Simulation summary

When the (100) surface of TaPd8 (I4/mmm) (16.5 Å film) is calculated with HSE, the calculated band gap is 0.00 eV.

When Ca₃Ir₂Zn₃ (Cmcm) is calculated with HISS, the calculated band gap is 0.00 eV.

When Fe₆AlGaSi₄ (P6/mmm) is calculated with HISS, the calculated band gap is 0.00 eV.

We ran HSE12s on a (110)-oriented CoPt surface (P4/nmm) (slab thickness = 7.6 Å) and found that its calculated band gap is 0.00 eV. Measurements on bulk CoPt (phase not stated) find a band gap of 0 eV (metallic, no gap).

When a (11-20)-oriented K₅AuP₂ surface (R-3m) (slab thickness = 11.1 Å) is calculated with HSE, the calculated band gap is 0.65 eV.

When a (010)-oriented ScIn₂N₃ surface (Immm) (slab thickness = 4.6 Å) is calculated with SCAN+rVV10, the calculated band gap is 0.88 eV.

We ran r²SCAN on hexagonal cesium vanadium trichloride (remark: not the ground state) and found that its calculated band gap is 1.52 eV.

We ran GGA-PBEsol on the (10-10) surface of LiYCu2P2 (P-3m1) (3.4 Å film) and found that its calculated band gap is 0.00 eV.

We ran HSE06+D3(BJ) on a sheet of OsOCl2 (Immm) (1 layer) and found that its calculated band gap is 0.00 eV.

We ran HSE on the (010) surface of In3Ga2AsSb4 (Cm) (6.7 Å film) and found that its calculated band gap is 0.70 eV.

When a (10-10)-oriented RhIn₂ surface (P-62m) (slab thickness = 12.8 Å) is calculated with r²SCAN, the calculated band gap is 0.00 eV.

When a (010)-oriented Zr₅NbC₆ surface (C2/m) (slab thickness = 14.7 Å) is calculated with HSE, the calculated band gap is 0.00 eV.

When a (11-20)-oriented Sc₂InSe surface (P6₃/mmc) (slab thickness = 9.1 Å) is calculated with GGA-PBEsol, the calculated band gap is 0.00 eV.

We ran HSE on PbSn₄Te₅ (I4/m) and found that its calculated band gap is 0.39 eV.

We ran HSE on CuGaO2 (Cmcm) and found that its calculated band gap is 2.44 eV. In experiments on CuGaO2 (delafossite), the optical gap is 3.6 eV (direct absorption edge).

When a (11-20)-oriented HfTi₃As₂P₂ surface (P3m1) (slab thickness = 8.9 Å) is calculated with r²SCAN, the calculated band gap is 0.00 eV.

When a (100)-oriented Pd₆SnTe₂ surface (I4mm) (slab thickness = 6.0 Å) is calculated with HSE, the calculated band gap is 0.00 eV.

When RbLi₂F₃ (Immm) is calculated with HSE, the calculated band gap is 9.29 eV.

When a (101)-oriented Cs₂PoCl₂Br₄ surface (I4/mmm) (slab thickness = 18.8 Å) is calculated with SCAN+rVV10, the calculated band gap is 3.00 eV.

We ran HSE06+D3 on a sheet of ScInS3 (Cmc21) (1 layer) and found that its calculated band gap is 3.15 eV.

We ran HISS+SOC on a (010)-oriented RbC surface (Pnma) (slab thickness = 7.0 Å) and found that its calculated band gap is 3.53 eV.

When Mn₂AlO₆ (P-31m) is calculated with GGA-PBEsol, the calculated band gap is 0.00 eV.

We ran HSE on a (11-20)-oriented In₆Sn surface (R-3) (slab thickness = 14.0 Å) and found that its calculated band gap is 0.00 eV.

When TaNbGe₄ (C2/m) is calculated with HSE12+SOC, the calculated band gap is 0.00 eV.

We ran WC on a (010)-oriented Au₃GaSn surface (P2₁/m) (slab thickness = 8.4 Å) and found that its calculated band gap is 0.00 eV.

When GaTe (gallium telluride) (R-3m) is calculated with r2SCAN+D3(BJ), the calculated band gap is 0.46 eV. In the lab, GaTe (monoclinic layered, C2/m) shows a band gap of 1.66 eV (photoluminescence).

We ran GGA-PBEsol on a (110)-oriented Zr₃AlN surface (Cmcm) (slab thickness = 9.6 Å) and found that its calculated band gap is 0.00 eV.

When a (100)-oriented MnAg₃Se₄ surface (I-42m) (slab thickness = 8.8 Å) is calculated with GGA-PBEsol, the calculated band gap is 0.00 eV.

We ran v2-sregTM on a (11-20)-oriented TiPt₃Si₆ surface (P3m1) (slab thickness = 5.7 Å) and found that its calculated band gap is 0.00 eV.

We ran HSE12+SOC on a (010)-oriented LiTlZnSe₂ surface (C2/m) (slab thickness = 6.2 Å) and found that its calculated band gap is 2.70 eV.

We ran MS2 on HfTiNi₂Ge₂ (Cm) and found that its calculated band gap is 0.58 eV.

We ran GGA-PBEsol on MgHg₂ZnTe₄ (R3m) and found that its calculated band gap is 0.00 eV.